DFT results

Hf2Nb2C2SeS in P-6m2, (1+1) SL
functional: r²SCAN
V/N: 15 Å³/atom

fluorite-type SnO2
functional: MACE-MPA-0 (machine-learned potential)
V/N: 11 Å³/atom
lab value: SnO2 (P42/mnm): volume = 11.92 Å³/atom (diffraction)